First-principles data

Crystal; Symmetry; System; Theory; Remark; Volume [Å³ per atom]; observed
Co6MoTi; No. 225; -; LDA; -; 10.8; -
NbScBa2O6; No. 38; -; PET-OMat-S (machine-learned potential); -; 14.7; -
CaSrNI; No. 187; P3m1 order with 100% unlike pairs; GGA-PBEsol; -; 24.1; -
Pb3Sn2Si3; No. 38; +1.5% biaxial strain in the (001) plane; PET-MAD-S 1.6 (machine-learned potential); -; 31.8; -
CdMg3O4; No. 166; -; r²SCAN; -; 10.2; -
MoW3Nb; No. 42; -; PET-OMat-S (machine-learned potential); -; 16.5; -
monoclinic cadmium metasilicate; -; -1% uniaxial strain along [010]; PET-OMat-S+D3(BJ) (machine-learned potential); -; 12.9; unstrained CdSiO3 (P21/c): volume = 12.62 Å³/atom (293 K, diffraction)
CaCoSb2; P4/nmm; at 6 GPa; HSE06; doubtful; 21.8; -
Sn3Si2; No. 166; -; GFN1-xTB (tight binding); -; 28.6; -
RbLiMgSe2; I-4m2; -; GGA-PBEsol; -; 25.6; -
coesite (silicon(IV) oxide); -; +0.8% biaxial strain in the (010) plane; PET-MAD-S 1.6 (machine-learned potential); -; 11.6; unstrained SiO2 (C2/c): volume = 12.71 Å³/atom (diffraction)
magnesium thioindate; No. 186; +0.5% uniaxial strain along [1-100]; SevenNet-l3i5+D3(BJ) (machine-learned potential); -; 23.4; unstrained MgIn2S4 (Fd-3m): volume = 21.80 Å³/atom (diffraction)
PtZrS4; No. 10; +1% uniaxial strain along [001]; HSE06+D3; -; 21.1; -
Mg3Be2Se2Te3; No. 160; -; GGA-PBEsol; -; 26.0; -
Zr2OF5; No. 139; -; GGA-PBEsol; -; 17.5; -
In6Al2P2Sb5As; No. 8; -; r²SCAN; -; 30.3; -
BiBa5PO2; No. 8; -; HSE06; -; 32.5; -
Cu2HgSbS4; No. 121; -; PET-MAD-S 1.6 (machine-learned potential); -; 21.9; -
MgCa2O3; No. 164; -; mBEEF; -; 12.5; -
FeIrSr; No. 74; -; r²SCAN; -; 18.8; -
GeSi4C4Sn; No. 82; -; GGA-PBEsol; -; 13.1; -
In2Ni3AgZr2; No. 115; -3% uniaxial strain along [001]; SOGGA11; -; 17.4; -
stannite Cu2ZnSiTe4; I-42m; +0.8% biaxial strain in the (001) plane; r²SCAN; -; 26.8; -
Al3Pt2; No. 164; -2.4% uniaxial strain along [0001]; PET-OMat-S (machine-learned potential); -; 16.1; -